Calculated properties

| Crystal | Space group | System | Method | Result | experiment |
|---|---|---|---|---|---|
| Y3TaO7 | Cmcm | -2% biaxial strain in the (010) plane | r²SCAN | cell parameter a 7.262 Å; length of lattice vector b 10.64 Å; c-axis lattice parameter 7.322 Å; calculated density 6.569 g/cc; mean nearest-neighbour distance 2.080 Å; shortest Ta–neighbor distance in the first coordination shell 1.969 Å | - |
| L10 AuCu | P4/mmm | +1.6% uniaxial strain along [110] | r²SCAN | cell parameter a 2.883 Å; c-axis lattice parameter 3.492 Å; calculated density 14.90 g/cc; mean nearest-neighbour distance 2.684 Å; shortest Cu–neighbor distance in the first coordination shell 2.684 Å; maximum first-shell bond length around copper 2.883 Å | unstrained AuCu (tetra-auricupride, P4/mmm): density = 15.03 g/cm³; unstrained AuCu (P4/mmm): a = 2.8, c = 3.67 Å (X-ray diffraction) |
| C14H16N2Se6 | P-1 | at 4 GPa | r2SCAN+D3(BJ) | cell parameter a 4.217 Å; length of lattice vector b 9.475 Å; c-axis lattice parameter 9.767 Å; calculated density 2.987 g/cc; mean nearest-neighbour distance 1.260 Å; mean radius of the first coordination shell around the selenium site 1.883 Å | - |
| Pt2Te2Se3S5 | P1 | - | r2SCAN+rVV10 | cell parameter a 6.165 Å; length of lattice vector b 7.410 Å; c-axis lattice parameter 7.411 Å; calculated density 6.292 g/cc; mean nearest-neighbour distance 2.479 Å; shortest Pt–neighbor distance in the first coordination shell 2.394 Å | - |
| NbCrMo2C2N2 | P-3m1 | -1.5% uniaxial strain along [11-20] | r²SCAN | cell parameter a 2.868 Å; c-axis lattice parameter 22.48 Å; calculated density 8.143 g/cc; mean nearest-neighbour distance 2.130 Å; shortest N–neighbor distance in the first coordination shell 2.074 Å; maximum first-shell bond length around nitrogen 2.216 Å | - |
| tetragonal InCs2F5 | P4/mmm | -1.5% (001) biaxial strain | HSE | cell parameter a 6.663 Å; c-axis lattice parameter 4.281 Å; calculated density 4.155 g/cc; mean nearest-neighbour distance 2.351 Å; shortest Cs–neighbor distance in the first coordination shell 3.197 Å; maximum first-shell bond length around cesium 3.332 Å | - |
| orthorhombic Cu2Se3 | Cmcm | - | r2SCAN+rVV10 | cell parameter a 6.292 Å; length of lattice vector b 12.80 Å; c-axis lattice parameter 5.284 Å; calculated density 5.681 g/cc; mean nearest-neighbour distance 2.385 Å; shortest Cu–neighbor distance in the first coordination shell 2.425 Å | - |
| orthorhombic GaCuZn2Se4 | Fmm2 | - | r²SCAN | cell parameter a 7.979 Å; length of lattice vector b 7.979 Å; c-axis lattice parameter 11.20 Å; calculated density 5.401 g/cc; mean nearest-neighbour distance 2.427 Å | - |
| TiMo4Al | C2/m | -1.5% uniaxial strain along [001] | r²SCAN | cell parameter a 9.862 Å; length of lattice vector b 3.183 Å; c-axis lattice parameter 6.223 Å; calculated density 8.177 g/cc; mean nearest-neighbour distance 2.651 Å; shortest Mo–neighbor distance in the first coordination shell 2.610 Å | - |
| L21 AlCo2Nb | - | - | r²SCAN | cell parameter a 5.930 Å; calculated density 7.572 g/cc; mean nearest-neighbour distance 2.568 Å | a = 5.935 Å (298 K) |
| monoclinic Sn2AgAu8 | C2/m | -1.5% [100] uniaxial strain | GGA-PBEsol | cell parameter a 15.04 Å; length of lattice vector b 4.176 Å; c-axis lattice parameter 6.590 Å; calculated density 15.93 g/cc; mean nearest-neighbour distance 2.869 Å; shortest Ag–neighbor distance in the first coordination shell 2.871 Å | - |
| tetragonal In2Ni12VNb | I4/mmm | - | r²SCAN | cell parameter a 5.154 Å; c-axis lattice parameter 14.49 Å; calculated density 9.301 g/cc; mean nearest-neighbour distance 2.501 Å | - |